Simulation summary

MACE-MPA-0 (machine-learned potential) gives ZrVCu2Ga4 (space group P4mm) a mean atomic volume of 15.7 Å3/atom.

PBEsol gives BaFe2Si2 (space group I4/mmm) a mean atomic volume of 18.3 Å3/atom.

r²SCAN+SOC gives a sheet of Sn3Se4 a WF of 5.24 eV.

PBEsol predicts that the (101) surface of TaRh (space group P4/mmm, #123) (18.2 Å thick) has a surface energy of 2.60 J/m².

DD-r²SCANH predicts that lead incorporated on the molybdenum sublattice in wolframite-type MgMoO4 (1 out of 4) (remark: doubtful) has a calculated largest E_g near the Fermi energy of 3.207 eV. Experimentally, MgMoO4 (C2/m) has an optical gap of 4.97 eV (the energy at which the edge's Urbach tails converge, from 100 to 500 K, by optical absorption, on a single crystal).

r2SCAN predicts that a neutral antimony vacancy (site 2 of 3) in ordered AlAs0.25Sb0.75 (space group I-42m, #121) (32-atom supercell) has a mean radial displacement of the defect's first coordination shell (positive outward) of -0.301 Å and a maximum displacement of a host atom from its unrelaxed position of 0.429 Å.

r2SCAN gives BaTa2Se2S4 (space group Cm) a formation enthalpy of -1.26 eV per atom.

PBEsol gives Zn2Hg2SSe3 (space group Cm) a mean atomic volume of 24.6 Å3/atom.